Simulation summary

Q: What does PBE give for Al8C3Ge3 (Cm)?
A: The ρ_calc is 3.402 g cm⁻³, the mean distance to the closest neighbouring atom is 2.168 Å, the unit-cell edge length a is 19.11 Å, the b-axis length is 3.179 Å, the c lattice constant is 7.586 Å and the conventional unit-cell parameter β is 95.66 degrees.

Q: What does PBEsol give for the (11-20) surface of hexagonal La2O3 (P-3m1) (9.8 Å film)?
A: The computed direct band gap is 2.781 eV.
As measured, La2O3 (C-form, Ia-3) has an optical gap of 5.6 eV (film, onset of strong absorption, UV absorption edge).

Task: estimate the PBEsol result for ZrVTe3S5 (P1).
Answer: ρ_calc 5.178 g cm⁻³, mean distance to the closest neighbouring atom 2.467 Å, unit-cell edge length a 5.702 Å, b-axis length 5.944 Å, c lattice constant 6.490 Å and mean Te–neighbor distance (3 nearest neighbors) 2.746 Å

Q: What does PBEsol give for Nb5C2N3 (P-6m2, #187)?
A: The density of states within about 0.4 eV of the Fermi energy is 0.422 states/eV per atom.

Task: estimate the r2SCAN+D3(BJ) result for an isolated sheet of orthorhombic silver(II) fluoride (thickness of 2 layers).
Answer: mean distance to the closest neighbouring atom 2.062 Å, out-of-plane distance between the outermost atoms 4.277 Å and average spacing between neighboring layers 2.882 Å

Task: estimate the MACE-MPA-0 (machine-learned potential) result for a neutral Mo-on-W antisite (next to 3 Se and 3 Te) in WMoSe3Te (P3m1) (36-atom cell, from the pure elements) (remark: doubtful: it includes the strain energy of another functional's geometry).
Answer: formation energy -0.42 eV

Q: What does MACE-MPA-0 (machine-learned potential) give for zinc metastannate (R32, #155)?
A: The single-crystal elastic constant C44 is 46.29 GPa, the ν_VRH is 0.357, the polycrystalline longitudinal sound velocity is 5.859 km/s, the shear sound speed (polycrystalline) is 2.766 km/s and the θ_D^el is 406.6 K.

Q: What does vdW-DF-cx give for an isolated sheet of Hf3SSe2Te3 (Cm, #8) (layer count 1) (remark: doubtful)?
A: The work function is 4.81 eV.

Task: estimate the r2SCAN result for a Bi_Mg center in Cu3MgS2Se2 (P3m1, #156) (substitution level 1/4).
Answer: density of states within about 0.4 eV of the Fermi energy 0.579 states/eV per atom

Q: What does PBE+D3(BJ) give for an isolated sheet of Sn2TiZrS8 (P2, #3) (thickness of 2 layers)?
A: The cleavage energy E_cl is 0.38 J/m2.

Task: estimate the r2SCAN+D3(BJ) result for a v_S^{0} center (site 2 of 3) in SnZrS3Se (P3m1, #156) (24-site supercell, all Δμ = 0 relative to the elemental phases).
Answer: formation energy 2.07 eV

Q: What does HSE06 give for titanium dioxide (Pnma, #62)?
A: The computed direct band gap is 4.763 eV.
In experiments on TiO2 (anatase, I41/amd), the smallest direct gap is 3.98 eV (experiment quoted from earlier work).

Task: estimate the PBEsol result for NiFeYSi2 (I-4m2, #119) (remark: without LO-TO splitting).
Answer: maximum zone-center phonon frequency (no LO-TO splitting) 416 cm-1

Q: What does PBEsol give for a (100) slab of Cs2NF (Imm2, #44) (slab thickness = 7.4 Å)?
A: The mean distance to the closest neighbouring atom is 2.549 Å, the geometric slab thickness excluding atomic radii is 5.281 Å and the shortest interatomic contact is 2.301 Å.

Q: What does LDA give for YScTa2O8 (P2)?
A: The unit-cell edge length a is 4.964 Å, the b-axis length is 5.481 Å and the c lattice constant is 5.129 Å.

Q: What does PW91 give for a neutral Li vacancy (site 2 of 2) in Na3Li3CdBr8 (C2/m) (30-atom cell)?
A: The net magnetic moment of the simulation cell (spin only) is 0.943 μB and the maximum site-projected spin moment is 0.079 μB.